Formula, Space group, System, Method, Remark, Electrical resistivity at 300 K [μΩ·cm], observed
TiAgGa intermetallic, Amm2, -, r2SCAN, -, 34.6, -
HfZr3Zn2 intermetallic, P4mm, on the lattice of HfZr3Au2, r2SCAN, -, 52.4, -
Pd2Au intermetallic, I4/mmm, -, r2SCAN, -, 8.0, -
Y3NiAl5 intermetallic, P-62m, -, PBEsol, -, 24.7, -
TiCu2Al intermetallic, F-43m, on the lattice of TiCu2Ga, r2SCAN, -, 30.1, -
Zr3CoNi2Si3, P-62m, -, PBEsol, -, 119.8, -
ThCr2Si2-type BaRu2As2, I4/mmm, -, PBEsol, -, 26.1, "resistivity = 170 μΩ cm (polycrystal, 310 K, DC four-probe)"
Cu2Rh3Al5 intermetallic, P4/mmm, -, r2SCAN, -, 8.3, -
SrAuSi (strontium gold silicide), Pmma, -, r2SCAN, -, 19.8, -
SrCo2Al9 intermetallic, P6/mmm, -, r2SCAN, -, 12.1, -
Hf2Nb2Ga intermetallic, I4/mmm, -, PBEsol, -, 30.3, -
ZnPtAs (zinc platinum arsenide), F-43m, on the lattice of MgPtAs, r2SCAN, -, 37.6, -
TiRh4Zn2Mg, P4/mmm, -, PBEsol, -, 9.8, -
MoCu2Al, P4mm, -, PBEsol, -, 14.6, -
TiAuZn2 intermetallic, P4/mmm, -, PBEsol, -, 25.3, -
Mg4LiAg2 intermetallic, R-3m, -, PBEsol, -, 7.1, -
BaSrTa2O6 (barium strontium tantalum oxide), P4/mmm, +3.6% shear strain between [001] and [110], r2SCAN, -, 10.1, -
Hf2GaAl3 intermetallic, R-3m, -, r2SCAN, doubtful, 28.0, -
LaScZn2 intermetallic, Fm-3m, -, PBEsol, -, 104.2, -
hcp Sc, P63/mmc, -, PBEsol, -, 40.1, resistivity = 56.2 μΩ cm (electrical conductivity)
Zr3AlC2 MAX phase, P63/mmc, -, r2SCAN, -, 32.6, -
PtPdAgMg, Pmmm, -, PBEsol, -, 4.8, -
Mg2Sc2Ag3 intermetallic, R-3m, on the lattice of Mg2Sc2Pt3, PBEsol, -, 28.2, -
Nb5As2P3, P-6m2, -, PBEsol, doubtful, 23.7, -
Hf3TiC2N2, Pmm2, -, r2SCAN, -, 13.8, -
TaW3Mo3Al intermetallic, R3, -, PBEsol, -, 46.0, -
HfNb3V2N6, P3m1, -, PBEsol, -, 29.4, -
Zr6C2B, P-31m, -, r2SCAN, -, 35.7, -
MgLaPt, P4/nmm, -, r2SCAN, -, 33.2, -
LaAgCuGa3, P-6m2, -, PBEsol, -, 19.9, -
LaRh2GaGe (lanthanum rhodium gallium germanide), I4mm, -, PBEsol, -, 23.3, -
hexagonal niobium disilicide, -, -, r2SCAN, -, 31.5, "resistivity = 52 μΩ cm (293 K, argon-arc melted)"